DFT results

PBEsol run on orthorhombic BaSi2 [Pnma], -3% uniaxial strain along [010], other dimensions held (remark: without LO-TO splitting) finished: top zone-centre optical mode = 491 cm⁻¹; vs observed: BaSi2 (orthorhombic, Pnma): highest zone-centre phonon = 486 cm⁻¹ (film, Raman microscopy)
PBEsol run on chalcopyrite ZnSiAs2 (remark: without LO-TO splitting) finished: top zone-centre optical mode = 390 cm⁻¹
PET-MAD-S 1.6 (machine-learned potential) run on IrCu8 [I4/mmm], +1.5% uniaxial strain along [110] (remark: without LO-TO splitting) finished: top zone-centre optical mode = 229 cm⁻¹
HSE06 run on Ti3Zn2Cd [Cmmm] (remark: without LO-TO splitting) finished: top zone-centre optical mode = 250 cm⁻¹
r2SCAN run on monoclinic Ag2CO3, +2.25% shear strain between [001] and [010] (remark: without LO-TO splitting) finished: top zone-centre optical mode = 1516 cm⁻¹
PET-OMat-S (machine-learned potential) run on chalcopyrite CuGaTe2, +1% uniaxial strain along [100] (remark: without LO-TO splitting) finished: top zone-centre optical mode = 194 cm⁻¹
HSE06 run on NaRb2TlCl6 [R-3] (remark: without LO-TO splitting) finished: top zone-centre optical mode = 268 cm⁻¹
PBEsol run on CdHgZn2Se4 [Cm], -1% uniaxial strain along [100] (remark: without LO-TO splitting) finished: top zone-centre optical mode = 210 cm⁻¹
r²SCAN+rVV10 run on PbCdSSe [P63mc], at 1 GPa (remark: without LO-TO splitting) finished: top zone-centre optical mode = 230 cm⁻¹
PBEsol run on V4S3O3 [C2] (remark: without LO-TO splitting) finished: top zone-centre optical mode = 559 cm⁻¹
PBEsol run on HfTi2Pt4Sb4 [I-42m] (remark: without LO-TO splitting) finished: top zone-centre optical mode = 263 cm⁻¹
PBEsol run on Cd3Hg2Zn3S8 [P3m1], at 3 GPa (remark: without LO-TO splitting) finished: top zone-centre optical mode = 352 cm⁻¹